Calculated properties

compound & symmetry & case & method & remark & result & observed \\
\hline
ordered Si0.5Ge0.5 & Cm & -1.6% (010) biaxial strain & GFN1-xTB (tight binding) & - & lowest zone-center optical phonon frequency (negative if imaginary) 73.46 cm⁻¹ & - \\
hexagonal diamond Si & P6_3/mmc & - & MACE-MPA-0 (machine-learned potential) & - & elastic constant C44 43.54 GPa & - \\
orthorhombic ZnSiN2 & Pna21 & - & r2SCAN & - & hole effective mass m_h* harmonically averaged over directions 1.176 mₑ & - \\
CsInO2 & P6_3/mmc & pressure: 8 GPa & PBEsol & - & ε_s 11.1 & - \\
MoO2 & P4_2/mnm & with the lattice vectors of HfO2 & PBEsol & - & N(E) within ~0.2 eV of E_F 0.942 states/eV per atom & - \\
GeSSe & - & sheet, +1.5% in-plane biaxial strain & LDA (VWN) & doubtful: the gap is so narrow that the bands may be crossed or inverted & computed VBM–CBM gap 0.08 eV & - \\
Ga2AlAsSb2 & P3m1 & - & PBEsol & - & lattice constant a 4.220 angstrom; unit-cell parameter c 10.35 angstrom; ρ_calc 5.043 g/cm³; ⟨d_NN⟩ 2.550 angstrom & - \\
RuRh2CoAl4 & P4mm & - & r2SCAN & - & computed VBM–CBM gap 0.00 eV & - \\
ordered Sc0.75Al0.25N & Pm & +3% uniaxial strain parallel to [100] & PBE & - & mean atomic volume 13.0 Å³/atom & - \\
AuGaSSe & Cm & -1% (001) biaxial strain & r²SCAN+D3(BJ) & - & mean atomic volume 22.2 Å³/atom & - \\
Zr2TiGeO8 & Cm & - & LDA & - & computed direct band gap 3.478 eV & - \\
Li2GaAlO4 & C2/m & +3% (001) biaxial strain & HSE06@PBE & - & computed VBM–CBM gap 6.04 eV & - \\
ordered Ge0.125Si0.875 & P-43m & - & PBEsol & - & mean atomic volume 20.3 Å³/atom & - \\
ReMoS3Se & P3m1 & - & r2SCAN & - & magnetic moment per atom 0.13 μB/atom & - \\
YHF2 & P4/mmm & - & LDA & - & hole effective mass m_h* harmonically averaged over directions 0.718 mₑ; Voigt–Reuss–Hill shear modulus 26.88 GPa; Hill-averaged Young's modulus 70.91 GPa; elastic constant C11 241.1 GPa; elastic constant C12 12.61 GPa & - \\
AlSb & Pa-3 & - & PBEsol & - & lowest zone-center optical phonon frequency (negative if imaginary) 53.31 cm⁻¹ & - \\
cubic PbHfO3 & - & - & PBEsol & - & bulk modulus B_0 189 GPa & PbHfO3 (orthorhombic perovskite, Pbam): bulk modulus = 142 GPa \\
ZrMoN2 & P4/mmm & - & PBE & - & mean atomic volume 11.1 Å³/atom & - \\
Sn2BiTaO6 & Pmm2 & - & PBE0@PBE & - & computed VBM–CBM gap 3.14 eV & - \\
ordered RuSn0.75Si0.25 & R3 & - & PBEsol & - & mean atomic volume 16.0 Å³/atom & - \\
MnCoPdFe & P4mm & - & PBE & - & N(E) within ~0.2 eV of E_F 0.912 states/eV per atom; average electron speed at the Fermi level 2.198 10⁵ m/s; spin polarization near the Fermi level -52.10 %; largest atomic spin magnetic moment 3.418 Bohr magnetons & - \\
orthorhombic SiS2 & Ibam & - & PET-OMAD-S+D3(BJ) (machine-learned potential) & - & mean atomic volume 22.2 Å³/atom & volume = 24.96 Å³/atom (diffraction) \\
ordered Sn0.5Ge0.25Si0.25 & Pmm2 & +1.5% (100) biaxial strain & GFN1-xTB (tight binding) & - & energy relative to the unstrained structure 3.791 meV/atom; mean in-plane stress σ_∥ (positive = tensile) 1.340 GPa & - \\
ordered Mg0.5Zn0.5O & P3m1 & +0.75% uniaxial strain parallel to [0001] & PBEsol & - & electron band mass 0.26 mₑ & - \\